Computed values

| Compound | Space group | System | Functional | Remark | Result | experiment |
|---|---|---|---|---|---|---|
| CuPt-ordered InAlP2 | R3m, No. 160 | under 3 GPa | GFN1-xTB (tight binding) | - | mean atomic volume 22.9 Å^3/atom | - |
| Al4NP2As | Cm | - | GFN1-xTB (tight binding) | - | lowest q = 0 optical phonon frequency ν_opt (minus sign if imaginary) 67.63 cm⁻¹ | - |
| LaZn4 | I4/mmm, No. 139 | with the lattice vectors of LaAu4 | HSE12 | - | density of states N(E) averaged over approximately EF ± 0.2 eV 0.256 states/eV per atom | - |
| Mo5Pt3 | Cmmm, No. 65 | - | HSE | - | Debye temperature (elastic) 410.4 K | - |
| V2Ru3Zn | P4/mmm, No. 123 | -0.8% [001] uniaxial strain | PET-OMAD-S (machine-learned potential) | without LO-TO splitting | highest-frequency Γ mode without LO–TO splitting 319 cm⁻¹ | - |
| CoSi | Pnma | +0.5% uniaxial strain along [010] | OFR2 | - | mean atomic volume 11.3 Å^3/atom | - |
| CuSiO3 | Pmma, No. 51 | -3% [010] uniaxial strain | PET-OMat-S+D3(BJ) (machine-learned potential) | not the ground state | mean atomic volume 11.4 Å^3/atom | unstrained CuSiO3 (R-3): volume = 15.50 Å³/atom (diffraction) |
| TiZnB | P-3m1, No. 164 | - | HSE | - | density of states N(E) averaged over approximately EF ± 0.2 eV 0.249 states/eV per atom | - |
| BaCuBiTe3 | P2_1/m, No. 11 | - | r²SCAN | - | mean atomic volume 34.1 Å^3/atom | - |
| Rb2ZrCl6 | R-3, No. 148 | ε_biax = +3.6% in the (11-20) plane, all other strains zero | v2-sregTM | doubtful: a control may not isolate what it is meant to, or may not be quite as described | computed direct band gap 3.715 eV | - |
| CsCl-type RhGa | - | - | r²SCAN | - | density of states N(E) averaged over approximately EF ± 0.2 eV 0.391 states/eV per atom; ⟨vF⟩ 4.945 10⁵ m/s | - |
| rock-salt HgO | Fm-3m | - | rMS-RPBEl | - | density of states N(E) averaged over approximately EF ± 0.4 eV 0.389 states/eV per atom | - |